SCAN+rVV10 run on HfZr2Rh3 (Immm, no. 71) (remark: doubtful: it includes the strain energy of another functional's geometry) finished: ΔH_f = -1.01 eV atom⁻¹
HSE06 run on ilmenite NiTiO3 (R-3), Sc substituting for Ni, 1 in 8 (remark: not the ground state) finished: theoretical widest gap in the density of states around E_F = 3.620 eV, theoretical energy gap between occupied and unoccupied states = 0.000 eV, M_tot per cell = 13 Bohr magnetons, maximum spin magnetic moment on a single atom = 1.732 Bohr magnetons
LDA run on PuRh3 (Pm-3m, no. 221) finished: atomic volume = 14.9 Å³ per atom; vs experiment: volume 16.51 Å³/atom (diffraction)
r2SCAN run on CsInBr3 (P-1), (010) surface, 22.5 Å film finished: electron affinity χ = 2.87 eV